{"compound": "ordered CdS0.5Te0.5", "space_group": "R3m", "system": "(11-20) face, 8.9 Å thick film", "method": "PBE", "E_vac − E_VBM [eV]": 5.56}
{"compound": "chalcopyrite magnesium silicon arsenide", "space_group": "I-42d", "system": "(1 1 0) face, 8.4 Å thick film", "method": "revPBE+D3(BJ)", "E_vac − E_VBM [eV]": 4.92}
{"compound": "ordered GaTe0.5Se0.5", "system": "free-standing 2D crystal", "method": "HSE06", "remark": "doubtful", "E_vac − E_VBM [eV]": 5.62}
{"compound": "CuGaBr4", "space_group": "P2/m", "system": "sheet, 3 layers", "method": "LDA", "E_vac − E_VBM [eV]": 5.51}
{"compound": "ordered KBeAs0.5P0.5", "space_group": "P-6m2", "system": "(11-20) face, 3.8 Å thick film", "method": "PBEsol", "E_vac − E_VBM [eV]": 3.49}
{"compound": "GaBNP", "space_group": "R3m", "system": "(11-20) face, 9.6 Å thick film", "method": "HSE06@PBE", "E_vac − E_VBM [eV]": 5.59}
{"compound": "HfSSe", "space_group": "Cm", "system": "free-standing 2D crystal, 2 ML", "method": "rev-vdW-DF2", "E_vac − E_VBM [eV]": 5.88}
{"compound": "MgCdS2", "space_group": "P3m1", "system": "(11-20) surface, 12.2 Å film", "method": "r2SCAN", "E_vac − E_VBM [eV]": 6.50}
{"compound": "4H-silicon carbide", "space_group": "P6_3mc", "system": "(10-10) face, 5.3 Å film with H-terminated surfaces", "method": "LDA", "E_vac − E_VBM [eV]": 5.28}
{"compound": "rock-salt RbF", "space_group": "Fm-3m", "system": "(001) surface, 5.7 Å film", "method": "HSE06", "E_vac − E_VBM [eV]": 7.01}
{"compound": "Cu2SnS3", "space_group": "Cc", "system": "(010) surface, 17.1 Å film", "measured": "Cu2SnS3 (Cc): ionisation energy = 5.18 eV (powder, photoemission yield spectroscopy)", "method": "PBE", "E_vac − E_VBM [eV]": 4.94}
{"compound": "InGa2PAs2", "space_group": "I-4m2", "system": "(1 0 0) face, 8.1 Å thick film", "method": "PBE", "E_vac − E_VBM [eV]": 4.89}
{"compound": "hexagonal gallium(III) phosphide", "system": "(11-20) face, 5.7 Å thick film", "measured": "GaP (F-43m): ionisation energy = 6 eV (approximate)", "method": "RPBE+D3", "E_vac − E_VBM [eV]": 5.53}
{"compound": "BiSbS3", "system": "free-standing 2D crystal", "method": "r2SCAN", "E_vac − E_VBM [eV]": 6.11}
{"compound": "TiSiO4", "space_group": "Cmmm", "system": "(010) surface, 6.4 Å film", "method": "PBE", "E_vac − E_VBM [eV]": 7.72}
{"compound": "InGa2N3", "space_group": "Cmc2_1", "system": "(1 0 0) face, 15.0 Å thick film", "method": "PBE", "E_vac − E_VBM [eV]": 6.05}
{"compound": "HfS2 (hafnium disulphide)", "system": "free-standing 2D crystal", "method": "r2SCAN+rVV10", "E_vac − E_VBM [eV]": 6.74}
{"compound": "CsI", "space_group": "Fm-3m", "system": "(001) surface, 15.3 Å film", "measured": "CsI (Pm-3m): ionisation energy = 6.4 eV (photoemission threshold)", "method": "PBE", "E_vac − E_VBM [eV]": 5.43}
{"compound": "CuPt-type GaAs0.5Sb0.5", "system": "(11-20) face, 8.5 Å thick film", "method": "PBE+D3(BJ)", "E_vac − E_VBM [eV]": 4.72}
{"compound": "wurtzite InSb", "space_group": "P63mc", "system": "(10-10) surface, 4.0 Å film", "measured": "InSb (F-43m): ionisation energy = 4.9 eV", "method": "PBE", "E_vac − E_VBM [eV]": 4.83}
{"compound": "MgZn5O6", "space_group": "C2", "system": "(1 0 0) face, 14.5 Å thick film", "method": "PBEsol", "E_vac − E_VBM [eV]": 6.13}
{"compound": "4H-tin(IV) sulfide", "system": "free-standing 2D crystal, 2 ML", "measured": "SnS2 (P-3m1): ionisation energy = 6.44 eV (single crystal, 300 K, slight surface contamination, possible band bending, XPS)", "method": "r2SCAN+rVV10", "E_vac − E_VBM [eV]": 7.03}
{"compound": "ordered W0.5Mo0.5S2", "space_group": "Pmmn", "system": "free-standing 2D crystal, 2 ML", "method": "HSE06@PBE", "E_vac − E_VBM [eV]": 5.56}
{"compound": "GaNbO4 (gallium niobate)", "space_group": "C2/m", "system": "(0 0 1) face, 18.9 Å thick film", "method": "PBEsol", "E_vac − E_VBM [eV]": 6.98}